Calculated properties

| Formula | Symmetry | Case | Method | Remark | Result | measured |
|---|---|---|---|---|---|---|
| SnGeO4 | I-4m2 | - | GGA-PBEsol | - | computed energy gap 1.25 eV | - |
| Cd5SSeTe3 | R3m | -0.8% uniaxial strain along [0001] | Stillinger-Weber (force field) | - | mean atomic volume 30.6 Å³/atom | - |
| Co2Si | Fm-3m | +1% equibiaxial strain in (001) | r²SCAN | - | lowest zone-center optical phonon frequency (negative if imaginary) 229.6 1/cm | - |
| GeSi7C2 | R3m | -3% equibiaxial strain in (0001) | HSE06 | - | computed energy gap 0.00 eV | - |
| Zn8SeTe7 | P-42m | - | PET-MAD-S 1.6 (machine-learned potential) | - | mean atomic volume 27.7 Å³/atom | - |
| Cu2In | Cmcm | P = 8 GPa | HISS | - | computed energy gap 0.00 eV | - |
| Ge3Si5 | R3m | +0.8% uniaxial strain along [0001] | GGA-PBEsol | without LO-TO splitting | highest phonon wavenumber at q = 0 (without LO–TO splitting) 485 1/cm | - |
| Na2HgO2 | I4/mmm | uniaxially strained by -1.5% along [100] | GGA-PBEsol | - | mean atomic volume 15.3 Å³/atom | unstrained Na2HgO2 (I4/mmm): volume = 15.58 Å³/atom (diffraction) |
| TlTeH | P-1 | +0.8% equibiaxial strain in (100) | r²SCAN+rVV10 | without LO-TO splitting | highest phonon wavenumber at q = 0 (without LO–TO splitting) 4337 1/cm | - |
| Sr2Au4ZnAgAl4 | C2/m | - | r²SCAN | without LO-TO splitting | highest phonon wavenumber at q = 0 (without LO–TO splitting) 300 1/cm | - |
| Ba2Ga | I4/mcm | - | r²SCAN | without LO-TO splitting | highest phonon wavenumber at q = 0 (without LO–TO splitting) 105 1/cm | - |
| ZrSnO4 | P21/c | - | r²SCAN | without LO-TO splitting | highest phonon wavenumber at q = 0 (without LO–TO splitting) 764 1/cm | - |
| Cd3Mg2SeTe4 | I-4m2 | - | PET-OMat-S+D3(BJ) (machine-learned potential) | - | mean atomic volume 32.4 Å³/atom | - |
| ScCd2 | P6/mmm | fixed ScZn2 cell | GGA-PBEsol | - | lowest zone-center optical phonon frequency (negative if imaginary) -27.27 1/cm | - |
| Zr3Mn3Co3SiGe2 | Imm2 | - | r²SCAN | doubtful | effective mass of electrons 1.46 m_0 | - |
| SrPdCu2 | R-3m | fixed SrAgCu2 cell | GGA-PBEsol | - | ρab (phonon-limited, 300 K) 6.185 μΩ·cm; phonon-limited electrical resistivity ρc at 300 K 24.45 μΩ·cm; EPC constant λ 0.235; mean free path le of conduction electrons at 300 K 15.42 nm | - |
| GaAl4PSb4 | R3m | - | r²SCAN+SOC | - | formation energy from the elements -0.30 eV atom⁻¹ | - |
| Cs2KMoF6 | Fm-3m | - | HSE06 | - | maximum local spin moment 1.994 μB | - |
| Mg2Ge2PBi3 | C2 | [001], [010] shear strain component = +6.75% | r²SCAN | - | E(ε) − E(0) 8.556 meV/atom; shearing stress 1.353 GPa | - |
| Cd2YSbO6 | R3 | - | r²SCAN | without LO-TO splitting | highest phonon wavenumber at q = 0 (without LO–TO splitting) 711 1/cm | - |
| ScPS2Se2 | C2 | - | LDA | - | formation energy from the elements -0.83 eV atom⁻¹ | - |
| ZrSHCl | R3m | uniaxially strained by +1.2% along [1-100] | rVV10 | - | lowest zone-center optical phonon frequency (negative if imaginary) 172.4 1/cm | - |
| Ni4SnSiO8 | F-43m | at 4 GPa | r²SCAN | - | maximum local spin moment 1.666 μB | - |
| SnSi3 | R-3m | -1.5% biaxial strain in the (0001) plane | HSE12s | - | computed energy gap 0.44 eV | - |
| chalcopyrite LiInTe2 | - | +1.6% equibiaxial strain in (110) | GGA-PBEsol | without LO-TO splitting | highest phonon wavenumber at q = 0 (without LO–TO splitting) 319 1/cm | - |
| MgPd2In3 | P6/mmm | - | PET-OMat-S (machine-learned potential) | - | elastic tensor component C11 62.30 GPa; elastic tensor component C12 74.18 GPa; elastic tensor component C13 61.88 GPa; elastic tensor component C33 155.7 GPa; elastic tensor component C44 29.57 GPa | - |
| CaCdOS | P63mc | - | r²SCAN | - | effective mass of electrons 0.29 m_0 | - |
| ScInAl2N4 | P-4m2 | P = 2.5 GPa | SevenNet-0 (machine-learned potential) | - | lowest zone-center optical phonon frequency (negative if imaginary) 118.9 1/cm | - |
| InGaSb2 | Pmn21 | - | GGA-PBEsol | - | lowest zone-center optical phonon frequency (negative if imaginary) 26.91 1/cm; mean κ_lat (T = 300 K) 8.800 W/mK; average lattice thermal conductivity of the isotopically pure crystal at 300 K 8.865 W/mK | Ga0.5In0.5Sb (alloy, F-43m): thermal conductivity = 0.053 W/(cm K) (polycrystal, 300 K) |
| LaPtAsO6 | P312 | - | r²SCAN | - | computed energy gap 2.86 eV | - |
| Ba2CrSbO6 | Fm-3m | - | HSE06 | without LO-TO splitting | highest phonon wavenumber at q = 0 (without LO–TO splitting) 764 1/cm | - |
| FeIr7 | Fm-3m | at 5 GPa | GGA-PBEsol | not the ground state | mean atomic volume 13.6 Å³/atom | - |